Computed values

A free-standing 2D crystal of PtSSe (biaxially strained in plane by +0.8%) was studied in PBEsol, where its computed smallest direct gap equals 1.555 eV.

In experiments on unstrained AgHgAsS3 (Cc), the optical gap is 1.9 eV (at an unstated temperature). Within PBE+D3, laffittite (AgHgAsS3) ((001) plane strained biaxially by +0.5%) is found to have a computed smallest direct gap of 1.262 eV.

A free-standing 2D crystal of Al2SeS was studied in HSE06@PBE, where its computed smallest direct gap equals 3.469 eV.

Within GW (G₀W₀@PBE), Cu2AlGaO4 (P-3m1) is found to have a computed smallest direct gap of 2.997 eV.

A sheet of AuCl (on the lattice of AuBr) was studied in PBE0@PBE, where its computed smallest direct gap equals 4.058 eV.

Rb2PtCl4 (P4/mmm) was studied in HSE06@PBE, where its computed smallest direct gap equals 3.519 eV.

tetragonal K2SnCl6 (P4/mnc) was studied in HSE06, where its computed smallest direct gap equals 3.995 eV.

When SnO2 (P42/mnm) is measured, the band gap is 3.6 eV (300 K, optical). Within PBE, SnO2 (C2/c) is found to have a computed smallest direct gap of 1.246 eV.